Formula & Space group & System & Functional & Remark & Result & lab value \\
\hline
ordered Sn0.25Si0.75 & P-4m2, No. 115 & +3% isotropic strain within the (001) plane & PBE & - & lowest optical phonon at the zone centre (negative if imaginary) 102.7 cm⁻¹ & - \\
PtRu5NbTa & Pmm2, No. 25 & -3% biaxial strain in (001), no Poisson relaxation & PBEsol & - & density of states within about 0.2 eV of the Fermi level 0.888 states/eV per atom; energy relative to the unstrained cell 60.36 meV/atom; mean in-plane stress, positive in tension -24.10 GPa & - \\
Cd3S2Se & P-3m1, No. 164 & - & LDA & - & formation energy -0.55 eV/atom & - \\
AlCuSiSe4 & I-4, No. 82 & - & PBE & - & calculated band gap 1.66 eV & - \\
MgGaAlO4 & R3m, No. 160 & -1.2% isotropic strain within the (11-20) plane & PBEsol & - & lattice constant a 3.128 Å; lattice constant c 25.02 Å; density 4.292 g/cm³; mean distance to the nearest neighbour 1.916 Å; shortest distance from O to its first shell of neighbours 1.818 Å; longest distance from O to its first shell of neighbours 2.047 Å & - \\
B3 aluminum phosphide & - & - & LDA & - & volume 20.0 Å³/atom & - \\
Ni2FeMn & Pmmm, No. 47 & - & PBEsol & - & lattice constant a 2.476 Å; lattice constant b 3.534 Å; lattice constant c 4.948 Å; density 8.749 g/cm³; mean distance to the nearest neighbour 2.458 Å; shortest distance from Mn to its first shell of neighbours 2.474 Å & - \\
CuGeO2 & P4/nmm & at 7.5 GPa & SevenNet-l3i5 (machine-learned potential) & doubtful: it relaxed to a cell whose proportions differ from the given one's by over 8% & volume 13.1 Å³/atom & - \\
NiPtCoFe & Pmmm, No. 47 & - & PBE & - & volume 12.5 Å³/atom & - \\
BN (boron nitride) & P-6m2, No. 187 & shear strain of +0.75% between the [1-100] and [0001] directions & GW (G₀W₀@PBEsol) & - & calculated band gap 5.94 eV & unstrained BN (P-6m2): optical gap 6.04 eV (deep-UV cryogenic micro-photoluminescence of the exciton) \\
B1 cadmium telluride & - & - & rVV10 & - & density of states within about 0.2 eV of the Fermi level 0.475 states/eV per atom; mean Fermi velocity 5.302 10⁵ m/s; shear modulus (Hill average) 18.88 GPa; Young's modulus (Hill average) 50.04 GPa; Poisson's ratio (Hill average) 0.325; longitudinal speed of sound in a polycrystal 3.268 km/s & CdTe (F-43m): shear modulus 14.2 GPa; CdTe (cubic, F-43m): Young's modulus 36.52 GPa; CdTe (zincblende, F-43m): Poisson's ratio 0.41, longitudinal speed of sound 3.35 km/s \\
α-Ta2C & P-3m1 & +1% biaxial strain in the (0001) plane & PBEsol & - & density of states within about 0.2 eV of the Fermi level 0.243 states/eV per atom; energy relative to the unstrained cell 4.450 meV/atom; mean in-plane stress, positive in tension 5.587 GPa & - \\
PbBa2GeF12 & C2/m, No. 12 & - & HSE06@PBE & - & calculated band gap 5.54 eV & - \\
SrAgSeBr & P4/nmm & - & PET-MAD-S 1.6 (machine-learned potential) & - & bulk modulus 36 GPa & - \\
Ga4Pd4ZrSr & P4mm, No. 99 & -1.5% isotropic strain within the (001) plane & PBE & - & density of states within about 0.2 eV of the Fermi level 0.564 states/eV per atom; energy relative to the unstrained cell 2.055 meV/atom; mean in-plane stress, positive in tension -1.167 GPa & - \\
ordered Ge0.25Si0.75O2 & P3, No. 143 & - & RPBE & doubtful: it includes the strain energy of another functional's geometry & formation energy -2.14 eV/atom & - \\